DFT results

| Crystal | Symmetry | expt. | Method | Bulk elastic modulus [GPa] |
|---|---|---|---|---|
| tetragonal ZnCo2Hf2 | P4/mbm | - | r2SCAN | 136 |
| NiTeO4 | P21/c | - | r2SCAN+U | 164 |
| monoclinic ScCd2SbO6 | P2_1/c | - | r2SCAN | 181 |
| Ni2ScSbO6 | R3 | - | r2SCAN+U+rVV10 | 196 |
| tetragonal GaNi4Fe3 | I4/mmm | - | r2SCAN | 188 |
| monoclinic BaP3 | C2/m | - | r2SCAN | 46 |
| orthorhombic AlZn2CaSi | Imm2 | - | r2SCAN | 74 |
| tetragonal Y2BC2 | I4/mmm | - | r2SCAN+rVV10 | 124 |
| tetragonal AgNiSc2 | P4/mmm | - | r2SCAN | 99 |
| triclinic Y16Mo15O48As | P-1 | - | r2SCAN+U | 184 |
| monoclinic MgSrP3O2N5 | P2_1/c | - | r2SCAN | 111 |
| TaVO4 | I41md | - | r2SCAN+rVV10 | 237 |
| tetragonal tetratantalum hafnium pentacarbide | I4/m | - | r2SCAN | 321 |
| cubic Cd2Ti4N | Fd-3m | - | r2SCAN+rVV10 | 144 |
| Cs3AuGe4 | Pmmn | - | r2SCAN+rVV10 | 21 |
| tetragonal niobium monoarsenide | I4_1md | bulk modulus = 180 GPa (tetragonal, high-pressure XRD) | r2SCAN+rVV10 | 176 |
| monoclinic Sr2CN2Cl2 | C2/m | - | r2SCAN+rVV10 | 49 |
| orthorhombic dipotassium selenate | Pnma | - | r2SCAN+rVV10 | 33 |
| Suzuki-type CdNa6Cl8 | - | - | r2SCAN+rVV10 | 25 |
| monoclinic sodium scandium pyrophosphate | P2_1/c | - | r2SCAN+rVV10 | 63 |
| jagüéite (Pd3Cu2Se4) | - | - | r2SCAN | 59 |
| Sm2FeIr3 | R-3m | - | r2SCAN | 172 |
| tetragonal Ga2Ta5Si | I4/mcm | - | r2SCAN | 210 |
| hexagonal YHTe | P-6m2 | - | r2SCAN | 73 |